Simulation summary

* Y₃Mg₃RhCu₂ [P6̄2m]: DFT-r2SCAN shear modulus 18.6 GPa, Young's modulus 51.2 GPa, Poisson ratio 0.37, density 4.95 g/cm³, hydrostatic bulk modulus 68.0 GPa, universal anisotropy index 0.37
* monoclinic Cu₂SiS₃: DFT-r2SCAN shear modulus 38.4 GPa, Young's modulus 100 GPa, Poisson ratio 0.31, density 3.99 g/cm³, hydrostatic bulk modulus 86.7 GPa, universal anisotropy index 0.23 [expt.: density = 3.63 g/cm³ (low-temperature)]
* LaZrTe₃ [C2/m]: r2SCAN+rVV10 shear modulus 29.0 GPa, Young's modulus 72.5 GPa, Poisson ratio 0.25, density 6.54 g/cm³, hydrostatic bulk modulus 48.2 GPa, universal anisotropy index 0.25
* CrB-type HfPt: DFT-r2SCAN shear modulus 62.6 GPa, Young's modulus 169 GPa, Poisson ratio 0.35, density 16.6 g/cm³, hydrostatic bulk modulus 187 GPa, universal anisotropy index 1.8
* LaGaO₃ [Pm3̄m]: DFT-r2SCAN shear modulus 116 GPa, Young's modulus 291 GPa, Poisson ratio 0.26, density 7.31 g/cm³, hydrostatic bulk modulus 200 GPa, universal anisotropy index 0.02 [expt.: LaGaO3 (Pnma): bulk modulus = 165 GPa (second-order Birch-Murnaghan fit to published V-P data); LaGaO3 (perovskite, Pnma): density = 7.208 g/cm³ (from unit-cell volume)]
* VMnPd₄ [Pmmm]: DFT-r2SCAN shear modulus 63.5 GPa, Young's modulus 169 GPa, Poisson ratio 0.33, density 10 g/cm³, hydrostatic bulk modulus 162 GPa, universal anisotropy index 1.2
* In₂GaAlS₆ [C2/c]: DFT-r2SCAN shear modulus 19.0 GPa, Young's modulus 48.3 GPa, Poisson ratio 0.27, density 3.73 g/cm³, hydrostatic bulk modulus 33.2 GPa, universal anisotropy index 1.2
* La₂Pt₂Au₃ [C2/m]: DFT-r2SCAN shear modulus 25.7 GPa, Young's modulus 71.4 GPa, Poisson ratio 0.39, density 13.5 g/cm³, hydrostatic bulk modulus 106 GPa, universal anisotropy index 1.0
* Y₃SeS₂ [Immm]: DFT-r2SCAN shear modulus 44.9 GPa, Young's modulus 116 GPa, Poisson ratio 0.29, density 5.15 g/cm³, hydrostatic bulk modulus 93.8 GPa, universal anisotropy index 2.8
* LaAuAl₂ [Cmcm]: DFT-r2SCAN shear modulus 46.1 GPa, Young's modulus 118 GPa, Poisson ratio 0.28, density 7.63 g/cm³, hydrostatic bulk modulus 88.5 GPa, universal anisotropy index 0.43
* TiCoNiZn [F4̄3m]: DFT-r2SCAN shear modulus 85.1 GPa, Young's modulus 219 GPa, Poisson ratio 0.29, density 7.79 g/cm³, hydrostatic bulk modulus 171 GPa, universal anisotropy index 0.88
* C7H12Cl6N6O6 [C2]: r2SCAN+rVV10 shear modulus 8.3 GPa, Young's modulus 21.7 GPa, Poisson ratio 0.31, density 1.90 g/cm³, hydrostatic bulk modulus 16.3 GPa, universal anisotropy index 4.8